When a nanosheet of WMoS₄ (under +2% of biaxial strain in its plane) is calculated with HSE06, the electron affinity is 4.33 eV. When the (010) face of ZrNb₂ (space group Fmmm, No. 69) (14.8 Å film) is calculated with ADP (force field), the surface energy is 1.21 J/m². We ran SCAN on a nanosheet of MgAl₂H₈ (space group P3̄m1, No. 164) (3 layers) and found that its electron affinity is 2.94 eV. We ran PBE on the neutral point defect V_O in schiavinatoite (BNbO₄) (36-atom cell, from the pure elements) and found that its formation energy is 4.99 eV. When a neutral O vacancy (site 3 of 4) in CsLiH4SO5 (space group Cm) (24-atom cell, from the pure elements) is calculated with SevenNet-l3i5 (machine-learned potential), the formation energy is 3.73 eV. When the neutral point defect V_W (site 2 of 3) in W₃MoSe₈ (space group Pmm2, No. 25) (24-atom cell) is calculated with vdW-DF-C09 (remark: doubtful: the moment doesn't fit the electron count, so bands are partly filled on this k-mesh), the calculated gap between filled and empty levels is 0.000 eV. When the point defect Zn_Al (next to 4 As) in Al₂PAs (space group R3m, No. 160) (1 in 16) is calculated with revPBE+D3(BJ) (remark: doubtful: the moment doesn't fit the electron count, so bands are partly filled on this k-mesh), the calculated widest gap near the Fermi level is 1.148 eV and the calculated gap between filled and empty levels is 0.000 eV. We ran rev-vdW-DF2 on a sheet of GeSb2Se2Te2 (space group R3m) (1 layer) (remark: doubtful) and found that its electron affinity is 4.69 eV. When the (10-10) surface of PdAuSn2 (space group P-3m1) (7.3 Å film) is calculated with SevenNet-l3i5 (machine-learned potential), the surface energy is 0.46 J/m². When MgO (space group I4/mmm, No. 139) (under -1.2% of biaxial strain in the (001) plane) is calculated with HSE06@PBE, the calculated widest gap near the Fermi level is 6.371 eV and the calculated gap between filled and empty levels is 6.371 eV. Measurements on unstrained MgO (Fm-3m) find a band gap of 7.8 eV (direct). When the neutral point defect V_S (site 1 of 2) in Cd₂SSe (space group R3m, No. 160) (32-atom cell) is calculated with HSE06@PBE, the calculated widest gap near the Fermi level is 1.742 eV and the calculated gap between filled and empty levels is 1.742 eV. When zinc-blende CdS is calculated with PBEsol, the hole mass (harmonic mean over directions) is 0.264 m_e, the shear modulus (Hill average) is 17.51 GPa, the Young's modulus (Hill average) is 47.98 GPa, the elastic constant C11 is 74.21 GPa, the elastic constant C12 is 54.92 GPa and the elastic constant C44 is 26.10 GPa. When CdS (hexagonal, P63mc) is measured, the shear modulus is 15 GPa (293 K, polycrystal average from single-crystal data) and the Young's modulus is 42 GPa (293 K, polycrystal average from single-crystal data). When CdS (wurtzite, P63mc) is measured, the hole mass is 0.8 m_e. When the point defect N_O in GaAlO₃ (space group R3̄, No. 148) (16.7% N) is calculated with PBEsol, the calculated widest gap near the Fermi level is 2.587 eV and the calculated gap between filled and empty levels is 0.289 eV. When GaAlO3 (alloy, R-3c) is measured, the band gap is 6.45 eV (film, XPS energy-loss onset). We ran LDA on Ni2PtPd3Si3 (space group Amm2) (remark: doubtful: it includes the strain energy of another functional's geometry) and found that its energy of mixing from PtPdSi and NiPdSi in the Amm2 structure is 29.10 meV/atom. When Tl₃AsSe₂S (space group Cm, No. 8) is calculated with PBE, the calculated smallest direct gap is 0.734 eV. We ran PBE+D3(BJ) on the point defect Pb_Bi in anti-ThCr2Si2-type La₂BiO₂ (1 in 5) (remark: doubtful: it includes the strain energy of another functional's geometry) and found that its substitution energy is 0.83 eV.